Crystal & Symmetry & System & Method & Volume [Å³/atom] & expt. \\
\hline
SrW2O7 & P1 & - & r2SCAN & 14.6 & - \\
NaCl-type ZnS & - & non-spin-polarized & r2SCAN+rVV10 & 16.0 & ZnS (8-layer polytype, P63mc): volume 19.71 Å³/atom (diffraction) \\
Zr2TaB2 & P4/mbm & no spin & r2SCAN & 14.3 & - \\
Ni2TiSiO6 & P-1 & - & r2SCAN+U & 10.2 & - \\
WO3(N2O4) & P-1 & - & r2SCAN+rVV10 & 13.1 & - \\
BaLa2Ge5 & Fdd2 & - & HSE06 & 26.6 & - \\
Sc4FeSi & I422 & - & r2SCAN & 20.1 & - \\
YCu2Si & Cmcm & non-spin-polarized & r2SCAN & 16.8 & - \\
YBeBO4 & I-4 & - & r2SCAN & 9.6 & - \\
LiPb5MnTa6S13 & R3m & - & r2SCAN & 20.8 & - \\
NiAlSb & F-43m & - & r2SCAN & 17.2 & - \\
LaIn3O6 & P2_1/m & - & r2SCAN & 13.0 & - \\
Ti2TaC & C2/m & - & r2SCAN & 14.5 & - \\
Hf6CrMn3Ga2N2 & R-3m & - & r2SCAN & 15.6 & - \\
Al3SbO6 & Cmc2_1 & - & r2SCAN+rVV10 & 11.6 & - \\
V2MoO7 & Fmmm & - & r2SCAN+U+rVV10 & 12.2 & - \\